Task: estimate the DFT-r2SCAN result for Zr2N (No. 136).
Answer: density 6.734 g/cm³, mean distance to the nearest neighbour 2.270 Å, lattice constant a 5.416 Å, lattice constant c 3.304 Å and mean distance from the Zr site to its 3 nearest neighbours 2.271 Å

Q: What does HSE12s give for PdAl (No. 198) (+2.25% shear, axes [110] and [001])?
A: The density of states within about 0.2 eV of the Fermi level is 0.212 states/eV per atom, the energy relative to the unstrained cell is 1.800 meV/atom and the shear stress is 1.641 GPa.

Task: estimate the DFT-r2SCAN result for ordered CdS0.5Se0.5 (No. 25).
Answer: volume 27.1 Å³/atom

Task: estimate the SevenNet-l3i5+D3(BJ) (machine-learned potential) result for Zr2PtS3Se3 (P3m1).
Answer: volume 21.5 Å³/atom

Task: estimate the DFT-PBEsol result for CaLuNi2As2 (No. 164).
Answer: bulk modulus 98 GPa

In the lab, ZnTe (zinc blende, F-43m) at ambient pressure shows a highest zone-centre phonon of 177 cm⁻¹ (single crystal, 300 K, off-resonance Raman).
Task: estimate the DFT-PBEsol result for ZnTe (No. 186) (at a pressure of 4 GPa) (remark: without LO-TO splitting).
Answer: highest zone-center phonon 220 cm-1

Q: What does DFT-r2SCAN give for Mg3BN3 (No. 123) (at a pressure of 12 GPa) (remark: without LO-TO splitting)?
A: The highest zone-center phonon is 1841 cm-1.

Q: What does PET-MAD-S 1.6+D3(BJ) (machine-learned potential) give for BaSrGe (No. 216)?
A: The volume is 39.2 Å³/atom.

Task: estimate the DD-RSH-CAM result for RbHBrI (No. 6).
Answer: theoretical band gap 6.62 eV

Task: estimate the DFT-r2SCAN result for Mg6IrPd2 (No. 164).
Answer: density 5.930 g/cm³, mean distance to the nearest neighbour 2.668 Å, lattice constant a 4.556 Å, lattice constant c 8.581 Å and mean distance from the Pd site to its 14 nearest neighbours 2.989 Å

Q: What does r2SCAN+D4 give for ordered In0.5Ga0.5S0.5Se0.5 (No. 160) (-2% (0001) biaxial strain)?
A: The volume is 24.7 Å³/atom.

Q: What does vdW-DF3-opt1 give for BiAsSe3 (No. 160)?
A: The hole mass (harmonic mean over directions) is 0.301 m_e.